Calculations on a neutral La vacancy (site 3 of 5) in La5YO9 (P3m1) (45-atom cell, from the pure elements) with PBEsol yield a defect formation energy of 12.82 eV.
Calculations on an In substitutional on Hg (In_Hg) in cinnabar HgTe (P3121, No. 152) (1 in 12) with PBE yield a lattice constant a of 4.673 Å, a lattice constant c of 10.60 Å and a change in volume per atom of -2.019 %.
Calculations on the (110) surface of ZrCoBi (F-43m) (8.8 Å film) with r2SCAN yield a surface energy of 1.57 J/m².
Calculations on Cd3SeTe2(010) (Imm2, No. 44) (20.6 Å film) with PBE yield a surface energy of 0.20 J/m².
Calculations on W3GeSi5 (Imm2, No. 44) with PET-MAD-S 1.6 (machine-learned potential) yield a shear modulus (Hill average) of 167.4 GPa and a Young's modulus (Hill average) of 391.4 GPa.
Calculations on CsRbB2C14 (Imm2, No. 44) with PET-OMat-S (machine-learned potential) yield an energy of formation of -0.17 eV per atom.
Calculations on a sheet of rhombohedral SbI3 (R-3) (2 layers) with r²SCAN+D3(BJ) yield a mean distance to the nearest neighbour of 3.012 Å, a height between the outermost atoms of 10.54 Å and a mean spacing of the layers of 6.986 Å.
With PBEsol, we obtain for a neutral Al antisite on the Pt site (Al_Pt) in RhPtAl2 (P4/mmm, No. 123) (under -2.25% of biaxial strain in the (001) plane, 32-atom cell) a density of states within about 0.4 eV of the Fermi level of 0.424 states/eV per atom.
With PET-MAD-S 1.6 (machine-learned potential), we obtain for hcp Hf(11-20) (P63/mmc, No. 194) (8.0 Å film) a surface energy of 2.09 J/m².
Calculations on the neutral Ni self-interstitial (Ni_i) in Pt3NiSi4 (Pm, No. 6) (32-atom cell) with r2SCAN yield a density of states within about 0.4 eV of the Fermi level of 0.256 states/eV per atom.
With optB88-vdW, we obtain for B2NP (R3m) a theoretical smallest direct gap of 1.547 eV.
Calculations on Sr2HfTiO6(100) (I4/m, No. 87) (11.2 Å film) with PBEsol yield a mean distance to the nearest neighbour of 2.046 Å, a distance between the film's outermost nuclei of 10.41 Å and a shortest distance between two atoms of 1.764 Å.
With HSE06, we obtain for a sheet of TiS3 (P21/m) (1 layer) an ionization potential of 5.85 eV.
With PBEsol, we obtain for MgZnCdO3 (Cm, No. 8) a theoretical band gap of 0.92 eV.
With vdW-DF2, we obtain for clinopyroxene MgGeO3(001) (C2/c, No. 15) (10.2 Å film) an ionization potential of 6.48 eV.
With PBEsol, we obtain for HfZrCN(010) (P21/m, No. 11) (9.7 Å film) a mean distance to the nearest neighbour of 2.194 Å, a distance between the film's outermost nuclei of 8.074 Å and a shortest distance between two atoms of 2.121 Å.
With r2SCAN, we obtain for a N substitutional on O (N_O) (next to 1 Ge and 2 Si) in GeSiO4 (Cmmm, No. 65) (under +1% of biaxial strain in the (001) plane ({001} on the underlying tetragonal axes), 25% N) a theoretical gap between filled and empty levels of 1.364 eV.
Calculations on Pb2STe(010) (C2/m, No. 12) (11.0 Å film) with PET-OMAD-S (machine-learned potential) yield a surface energy of 0.42 J/m².
Calculations on a sheet of γ-GaSe (1 layer) with r²SCAN+D3(BJ) yield a theoretical band gap of 2.55 eV. In experiments on GaSe (R3m), the band gap is 2.3 eV (film, doped, 3 layers, 77 K, Scanning tunnelling spectroscopy).
With PET-OMat-S (machine-learned potential), we obtain for a neutral vacancy on the S sublattice (V_S) (site 4 of 4) in Zn3S2Se (Cm, No. 8) (36-atom cell, from the pure elements) a defect formation energy of 3.68 eV.
Calculations on a neutral vacancy on the Re sublattice (V_Re) in MoReS2Te2 (Imm2, No. 44) (24-atom cell) with r2SCAN yield a mean outward shift of the defect site's first shell of neighbours of -0.077 Å and a largest shift of a host atom of 0.232 Å.
Calculations on an Al substitutional on Sn (Al_Sn) (next to 6 Se) in a sheet of Sn2Se3S (1 in 12) with PBE yield a largest spin moment on one atom of 0.044 μB.
With r2SCAN, we obtain for an In substitutional on Si (In_Si) in kalsilite (KAlSiO4) (P63, No. 173) (1 in 6) a substitution energy of 8.25 eV.
Calculations on NiIr(110) (P4/mmm, No. 123) (3.8 Å film) with PBE yield a density of states within about 0.2 eV of the Fermi level of 1.797 states/eV per atom.